Simulation summary

## RbZn3As3 (Pm-3n)
r2SCAN+rVV10 results
volume: 23.7 Å³/atom

## TaLu2LiO6 (R3, no. 146)
r2SCANh results
net magnetic moment: 0.00 μB/atom

## Pt2SmO4 (I41/a, no. 88)
PBE results
density: 11.23 g/cm³
energy above competing phases: 10 meV/atom
states at Fermi level: 0.45 per eV per atom

## CsVCl3 (cesium vanadium trichloride) (P63/mmc, no. 194)
r2SCAN+rVV10 results
density: 3.64 g/cm³
energy above competing phases: -70 meV/atom
cohesive energy: 4.03 eV/atom

## Ni5Y (F-43m, no. 216)
PBE results
shear modulus: 54 GPa
Young's modulus: 144 GPa

## CsCo2O4 (I-4)
r2SCAN+U results
volume: 19.6 Å³/atom

## Cs3(OH)3·2H2O (Amm2)
r2SCAN results
electronic permittivity: 2.59

## Ti3AsTe2 (R-3m)
r2SCAN+rVV10 results
density: 6.47 g/cm³
energy above competing phases: 56 meV/atom
cohesive energy: 4.69 eV/atom
states at Fermi level: 0.57 per eV per atom

## Be2MnO3 (Cmc21)
r2SCAN+U results
lead of parallel spins over the best other order: -57 meV per magnetic atom

## MnMg2PBr3 (Pmm2, no. 25)
r2SCAN results
computed least direct gap: 1.35 eV

## Os2Zr3Mg (P4/mmm, no. 123)
r2SCAN results
density: 10.03 g/cm³
energy above competing phases: 35 meV/atom
cohesive energy: 6.22 eV/atom
states at Fermi level: 0.21 per eV per atom

## Nb2O3I4 (C2, no. 5)
r2SCAN+rVV10 results
formation energy: -1.58 eV/atom

## K3NCl6 (P3, no. 143)
HSE06 results
computed band gap: 3.83 eV

## cubic rubidium hexaiodopalladate
r2SCAN results
net magnetic moment: 0.00 μB/atom

## LiKF2 (Pna21, no. 33)
HSE06 results
computed least direct gap: 8.67 eV

## CsAg3Se2 (P-3m1)
HSE06 results
volume: 36.1 Å³/atom
lab value: CsAg3Se2 (C2/m): volume = 26.02 Å³/atom (diffraction)

## AlMo (P4/nmm, no. 129)
PBE results
density: 6.61 g/cm³
cohesive energy: 5.09 eV/atom
states at Fermi level: 0.47 per eV per atom

## WNBr3 (Pmc21, no. 26)
r2SCAN+rVV10 results
formation energy: -0.54 eV/atom

## Mg3B2O2 (R-3m, no. 166)
PBE results
formation energy: -1.54 eV/atom

## MnHf5Te2 (I4/mcm, no. 140)
r2SCAN+rVV10 results
largest atomic moment: 2.78 μB
magnetisation: 0.00 T
size of the spin polarisation at Fermi level: 0.0 %
lead of parallel spins over the best other order: -12 meV per magnetic atom

## Bi2MgSrCs2 (Ibam, no. 72)
r2SCAN+rVV10 results
formation energy: -0.76 eV/atom

## SrGaGeH (P3m1)
HSE06 results
computed least direct gap: 1.24 eV
density: 4.98 g/cm³
energy above competing phases: -53 meV/atom

## AuBi2GdO6 (P2/m, no. 10)
r2SCAN results
net magnetic moment: 0.00 μB/atom

## orthorhombic cesium lead tribromide
mBJ results
computed excess of the least direct gap over the band gap in mBJ: 0.10 eV

## V3O5(OH) (Pmn21)
r2SCAN results
volume: 9.1 Å³/atom

## AlScMg2Te5 (P3m1, no. 156)
r2SCAN results
volume: 29.1 Å³/atom

## HoOBr (holmium oxybromide) (P4/ncc, no. 130)
r2SCAN+rVV10 results
volume: 21.4 Å³/atom

## FeSmN2 (P4/mmm, no. 123)
r2SCAN results
volume: 12.3 Å³/atom

## BiKGeS4 (P21/c, no. 14)
a fit to the RPA's screening (on r2SCAN's bands) results
inverse range of the screening: 1.20 Å⁻¹

## BeNi4Ge (P4/mmm, no. 123)
r2SCAN results
volume: 10.2 Å³/atom

## Na2Li2B2O5 (Cmcm)
r2SCAN results
density: 2.46 g/cm³
energy above competing phases: -16 meV/atom
cohesive energy: 5.29 eV/atom

## VO (vanadium monoxide) (P-6m2, no. 187)
r2SCAN+U+rVV10 results
volume: 10.0 Å³/atom
lab value: VO (Fm-3m): volume = 8.57 Å³/atom (diffraction)